r²SCAN+SOC gives Sn2Ge7Si3 in No. 156 an atomic volume of 24.0 Å³/atom.

PET-OMat-S (machine-learned potential) gives B2NP in No. 115 (+1.2% (110) biaxial strain) an average lattice thermal conductivity at room temperature of 58.83 W/mK, a κ_L perpendicular to c at room temperature of 62.60 W/mK, a c-axis κ_lat at room temperature of 51.29 W/mK and an average lattice thermal conductivity of the isotopically pure crystal at room temperature of 61.77 W/mK.

DD-RSH-CAM predicts that SrMgTi2N4 in P4mm has a computed min. direct gap of 2.196 eV.

hybrid DFT (HSE06) gives TaNbAl4 in F-43m (remark: doubtful: it includes the strain energy of another functional's geometry) a formation energy from the elements of -0.27 eV per atom.

HSE12s predicts that ordered Mo2.5W0.5Co in No. 115 has a net spin moment of 0.75 μ_B/atom.

vdW-DF-cx gives anti-rutile dititanium nitride a mean density of states in a window of roughly ±0.2 eV centred on E_F of 0.481 states/eV per atom.

PET-MAD-S 1.6 (machine-learned potential) gives V5Pd in No. 65 a lowest zone-center optical phonon frequency (negative if imaginary) of 136.3 cm⁻¹.

LAK predicts that LiTaTe2 in No. 194 (remark: doubtful) has a conduction-band effective mass of 0.48 mₑ.

DFT (PBEsol) gives Ga4N2AsSb in No. 156 a mean density of states in a window of roughly ±0.2 eV centred on E_F of 0.229 states/eV per atom.

hybrid DFT (HSE06) gives Rb2CuAuC4 in No. 47 (under an applied pressure of 1 GPa) a unit-cell parameter a of 4.919 Å, a cell length b of 5.161 Å, a c of 7.981 Å, a crystal density of 3.929 g/cm³, a mean nearest-neighbour distance of 1.905 Å and a shortest bond length from C to its first coordination sphere of 1.232 Å.

DFT (PBEsol) predicts that NaLiCdTiO4 in No. 82 has a conduction-band effective mass of 0.67 mₑ.

BEEF-vdW predicts that InSbSeTe2 in No. 12 (under uniaxial strain of +3% in the [010] direction, other dimensions fixed) has an E_strained − E_unstrained of 4.597 meV per atom and a uniaxial stress (+ tensile, − compressive) of 1.448 GPa.

DFT (r2SCAN) predicts that Lu6AlGaN2 in No. 225 (using the Sc6AlGaN2 cell parameters) has a mean nearest-neighbour distance of 2.375 Å and an avg. NN distance at the Lu site (2 neighbors) of 2.193 Å.

DFT (r2SCAN) predicts that MgCd3Hg2Te6 in No. 156 (under uniaxial strain of +3.6% in the [1-100] direction, other dimensions fixed) has a computed bandgap of 0.34 eV.

hybrid DFT (HSE06) predicts that ordered AlAs0.5Sb0.5 in No. 156 has a computed bandgap of 0.97 eV.

hybrid DFT (HSE06) predicts that AlAsO4 in P3121 (-0.75% biaxial strain in the (0001) plane) has an atomic volume of 14.1 Å³/atom. In experiments on unstrained AlAsO4 (P3121), the volume is 13.63 Å³/atom (293 K, diffraction).

DFT (PBEsol) gives InGa2AlN2As2 in No. 8 a B_0 of 102 GPa.

RS-DDH predicts that Ca6PtO8 in No. 225 has a computed bandgap of 4.53 eV.

hybrid DFT (HSE06) gives In4N3As in No. 6 an atomic volume of 18.1 Å³/atom.

CHGNet 0.3.0 (machine-learned potential) predicts that K2CoF2Br2 in No. 12 (+2% (001) biaxial strain) has an atomic volume of 23.9 Å³/atom.

DFT (r2SCAN) predicts that tantalum diphosphide in No. 2 has a Debye temperature from elastic constants of 498.9 K.

hybrid DFT (HSE06) predicts that ScAl2N3 in P-6m2 (+0.75% uniaxial strain along [1-100]) has an avg. transverse strain ε_T of -0.264 %.

SevenNet-l3i5 (machine-learned potential) gives Pb2CdSSe2 in No. 44 a formation energy from the elements of -0.53 eV per atom.

WC predicts that Y2Ir2In in No. 71 has a mean density of states in a window of roughly ±0.2 eV centred on E_F of 0.685 states/eV per atom.